Simulation summary

Compound & Space group & Case & Method & Remark & Result & measured \\
\hline
rhombohedral Yb$_{2}$Zn$_{17}$ & R$\bar{3}$m, rhombohedral & - & r2SCAN & - & incompressibility 86 GPa & - \\
CaTi3N4 & I4/mmm & (100) surface & r2SCAN & - & CH$_{3}$ adsorption energy (r2SCAN) 0.24 eV & - \\
rhombohedral Li$_{2}$In$_{3}$SbO$_{8}$ & R$\bar{3}$m, rhombohedral & - & HSE06 & - & calculated smallest valence-to-conduction band separation at the same k-point 3.81 eV; calculated band gap in the presence of spin-orbit coupling 3.69 eV & - \\
Sr3Si2As4 & C2/c & - & GLLB-SC & - & calculated bandgap E$_{g}$ from the GLLB-SC potential 2.11 eV & - \\
orthorhombic Rb$_{2}$SrBr$_{4}$ & Pbam, orthorhombic & - & an estimate of Ce³⁺'s light (r2SCAN+U ΔSCF and a learned potential's force constants) & - & estimated Ce³⁺ Stokes shift 0.15 eV; estimated bandwidth of each component of the Ce³⁺ emission doublet at 300 K 146 meV & - \\
Sc3AlN & Pm-3m & neutral N vacancy & r2SCAN & - & change in net spin moment caused by a single vacancy 0.00 μ_B & - \\
KInBr3 & P-3 & (0001) surface & r2SCAN+rVV10 & - & ionization potential 6.4 eV & - \\
tetragonal Cs$_{3}$Mg$_{2}$Cl$_{7}$ & I4/mmm, tetragonal & - & r2SCAN+rVV10 & - & volumetric mass density 3.38 g/cc; energy relative to competing phases 7 meV atom⁻¹; cohesive energy per atom 3.59 eV atom⁻¹ & - \\
B1 MgSe & - & (100) facet & r2SCAN & - & ionization potential 5.5 eV & - \\
Ti3SiN & P4/mmm & - & r2SCAN & - & total magnetic moment per atom 0.0 μ_B/atom & - \\
tetragonal SrCuSF & P4/nmm, tetragonal & - & HSE06 & - & calculated smallest valence-to-conduction band separation at the same k-point 2.96 eV; calculated band gap in the presence of spin-orbit coupling 2.95 eV & band gap 3.1 eV \\
triclinic Ag$_{8}$Hg$_{4}$NiGe$_{3}$O$_{16}$ & P1, triclinic & (010) facet & r2SCAN & may be polar & surface energy γ 0.5 J m⁻² & - \\